DFT results

## La2CoIn8 (space group P4/mmm)
SevenNet-l3i5 (machine-learned potential) results
remark: without LO-TO splitting
maximum zone-center phonon frequency (no LO-TO splitting): 155 cm-1

## ZrHfCd2N4 (space group No. 10)
PET-MAD-S 1.6 (machine-learned potential) results
remark: without LO-TO splitting
maximum zone-center phonon frequency (no LO-TO splitting): 612 cm-1

## NbZr3Si2 (space group No. 63)
PET-OMAD-S (machine-learned potential) results
remark: without LO-TO splitting
maximum zone-center phonon frequency (no LO-TO splitting): 342 cm-1

## dicobalt triselenide (Co2Se3) (space group No. 148)
PET-OMat-S (machine-learned potential) results
remark: without LO-TO splitting
maximum zone-center phonon frequency (no LO-TO splitting): 253 cm-1

## AlGa6AsSb6 (space group No. 44)
PET-OMAD-S (machine-learned potential) results
remark: without LO-TO splitting
maximum zone-center phonon frequency (no LO-TO splitting): 319 cm-1

## GaMg2N (space group No. 166)
BEEF-vdW results
remark: without LO-TO splitting
maximum zone-center phonon frequency (no LO-TO splitting): 491 cm-1

## SnRhHfLi (space group No. 216)
DFT (PBEsol) results
remark: without LO-TO splitting
maximum zone-center phonon frequency (no LO-TO splitting): 397 cm-1

## GePBr (space group No. 186), at 3 gigapascals
rev-vdW-DF2 results
remark: without LO-TO splitting
maximum zone-center phonon frequency (no LO-TO splitting): 346 cm-1

## AlAu6 (space group No. 148)
EAM (force field) results
remark: doubtful: it relaxed to a cell whose proportions differ from the given one's by over 8%; without LO-TO splitting
maximum zone-center phonon frequency (no LO-TO splitting): 201 cm-1

## SnBe2GePAs3 (space group No. 1)
PET-OMat-S (machine-learned potential) results
remark: without LO-TO splitting
maximum zone-center phonon frequency (no LO-TO splitting): 556 cm-1

## CoLaGe (space group No. 109)
DFT (PBEsol) results
remark: without LO-TO splitting
maximum zone-center phonon frequency (no LO-TO splitting): 264 cm-1

## Bi2BaO4 (space group No. 166)
rev-vdW-DF2 results
remark: without LO-TO splitting
maximum zone-center phonon frequency (no LO-TO splitting): 649 cm-1

## ZrAlAgTe4 (space group No. 82)
MACE-MPA-0 (machine-learned potential) results
remark: without LO-TO splitting
maximum zone-center phonon frequency (no LO-TO splitting): 250 cm-1

## magnesium orthogermanate (Mg2GeO4) (space group No. 74)
MACE-MPA-0 (machine-learned potential) results
remark: without LO-TO splitting
maximum zone-center phonon frequency (no LO-TO splitting): 746 cm-1
experimental value: Mg2GeO4 (Fd-3m): highest zone-centre phonon = 777 cm⁻¹ (powder, Raman)

## MoCs2I6 (space group No. 164)
DFT (PBEsol) results
remark: without LO-TO splitting
maximum zone-center phonon frequency (no LO-TO splitting): 184 cm-1

## SiSn (space group No. 164)
AM05 results
remark: without LO-TO splitting
maximum zone-center phonon frequency (no LO-TO splitting): 456 cm-1

## Pt2RhAl5 (space group No. 156)
MACE-MPA-0 (machine-learned potential) results
remark: without LO-TO splitting
maximum zone-center phonon frequency (no LO-TO splitting): 313 cm-1

## AlGa4As3Sb2 (space group No. 44)
SevenNet-0+D3(BJ) (machine-learned potential) results
remark: without LO-TO splitting
maximum zone-center phonon frequency (no LO-TO splitting): 315 cm-1

## Y2Mn3NiSi4 (space group P-4m2)
DFT (r2SCAN) results
remark: doubtful; without LO-TO splitting
maximum zone-center phonon frequency (no LO-TO splitting): 407 cm-1

## ZnCdTe2 (space group No. 160), (0001)-plane biaxial strain: -2%
PET-OMat-S (machine-learned potential) results
remark: without LO-TO splitting
maximum zone-center phonon frequency (no LO-TO splitting): 168 cm-1

## Co2Lu2LaB2O3 (space group No. 139)
PET-MAD-S 1.6 (machine-learned potential) results
remark: without LO-TO splitting
maximum zone-center phonon frequency (no LO-TO splitting): 542 cm-1

## Cu2Cs4PSb (space group No. 38)
DFT (PBEsol) results
remark: without LO-TO splitting
maximum zone-center phonon frequency (no LO-TO splitting): 363 cm-1

## AuScS2 (space group No. 166)
DFT (PBEsol) results
remark: without LO-TO splitting
maximum zone-center phonon frequency (no LO-TO splitting): 272 cm-1

## GaHg2PtGd4 (space group No. 47)
DFT (r2SCAN) results
remark: without LO-TO splitting
maximum zone-center phonon frequency (no LO-TO splitting): 144 cm-1

## carbon dioxide (CO2) (space group No. 167), at 3 gigapascals
HSE06+D3 results
remark: without LO-TO splitting
maximum zone-center phonon frequency (no LO-TO splitting): 2488 cm-1
experimental value: CO2 (alpha-CO2 (cubic), Pa-3): highest zone-centre phonon = 2344 cm⁻¹ (film, 65 K, infrared transmission spectroscopy)

## Zn6W (space group No. 225)
DFT (PBEsol) results
remark: without LO-TO splitting
maximum zone-center phonon frequency (no LO-TO splitting): 237 cm-1

## AlCo2Fe2 (space group No. 166)
DFT (LDA) results
remark: without LO-TO splitting
maximum zone-center phonon frequency (no LO-TO splitting): 374 cm-1

## CsIO3 (space group R3m)
DFT (PBEsol) results
remark: without LO-TO splitting
maximum zone-center phonon frequency (no LO-TO splitting): 706 cm-1

## C7H9N (space group No. 15)
r2SCAN+D3(BJ) results
remark: without LO-TO splitting
maximum zone-center phonon frequency (no LO-TO splitting): 3142 cm-1

## Zr2Ta3Cr (space group R-3m)
PET-OMat-S (machine-learned potential) results
remark: without LO-TO splitting
maximum zone-center phonon frequency (no LO-TO splitting): 248 cm-1

## Cu3BaO4 (space group No. 223)
DFT (PBEsol) results
remark: without LO-TO splitting
maximum zone-center phonon frequency (no LO-TO splitting): 542 cm-1

## Mg3BeS2Se2 (space group No. 160)
DFT (PBEsol) results
remark: without LO-TO splitting
maximum zone-center phonon frequency (no LO-TO splitting): 582 cm-1